Calculated properties

Within HSE06@PBE, NaBiS2 (sodium bismuth sulfide) in I41/amd, No. 141 (+0.5% axial strain in the [110] direction) is found to have a calculated E_g (direct) of 1.260 eV. Measurements on NaBiS2 (alloy, Fm-3m) find a band gap of 1.4 eV (nanostructure, optical absorption). CaPbSnSrTe4 in P2/m, No. 10 (+3% [010] uniaxial strain, lateral dimensions fixed) was studied in MVS, where its calculated E_g (direct) equals 1.860 eV. O8Se3Te in Pm, No. 6 (+1% axial strain in the [010] direction) was studied in DD-r2SCANH, where its calculated E_g (direct) equals 5.660 eV and its median optical transition energy equals 9.073 eV. HfMg4O8Ti in P-1, No. 2 was studied in HSE06, where its calculated E_g (direct) equals 4.618 eV. Within HSE06+D3(BJ), N2O2S3 in C2/c, No. 15 is found to have a calculated E_g (direct) of 2.359 eV. Ca2O8Si3 in C2/m, No. 12 (at the lattice parameters of Ca2Ge3O8) was studied in TM, where its calculated E_g (direct) equals 4.035 eV. Within DSH, cesium silver bismuth chloride double perovskite in Fm-3m, No. 225 ((001) biaxial strain, ε = -2.25%) is found to have a calculated E_g (direct) of 4.902 eV. Within SCAN0, orthorhombic barium metasilicate ((001) biaxial strain, ε = +2.4%) is found to have a calculated E_g (direct) of 7.330 eV and a median optical transition energy of 14.20 eV.